First-principles data

compound & symmetry & system & functional & atomic volume [Å³ per atom] & measured \\
\hline
MnFe3 & Pm-3m & - & HSE06 & 14 & - \\
L10 NiFe & - & (110) in-plane biaxial strain of +1% & LAK & 12 & unstrained NiFe (P4/mmm): volume 11.49 Å³/atom (diffraction) \\
ordered Mg0.5Hg0.5Se & I-42d & +1% strain applied along the [001] axis & r2SCAN & 28 & - \\
SrInClBr2 & P21/m & (001) in-plane biaxial strain of +1.2% & r2SCAN & 35 & - \\
TaNi2Si2 & I4/mmm & - & OFR2 & 13 & - \\
YNi2Si2 & I4/mmm & - & BEEF-vdW & 15 & volume 14.97 Å³/atom (diffraction) \\
LiGeP & R3m & - & r2SCAN+rVV10 & 19 & - \\
Hf2SSe2Te & P3m1 & - & r2SCAN+D3(BJ) & 26 & - \\
Sr2SeH2 & I4/mmm & - & HSE06 & 20 & - \\
ordered Mg0.75Cd0.25O & P-6m2 & - & HSE06 & 12 & - \\
ZrAuIn & F-43m & - & GAM & 24 & - \\
BaAg2Si2 & I4/mmm & - & PBEsol & 21 & - \\
SrPt3Sn2 & P6/mmm & - & PBEsol & 21 & - \\
ordered Nb3Mo1.5W0.5 & Amm2 & - & PBEsol & 17 & - \\
NaMnSb & P4/nmm & - & B3LYP & 28 & - \\
NaY2AgSe4 & P2/m & -3% strain applied along the [010] axis & PBEsol & 24 & - \\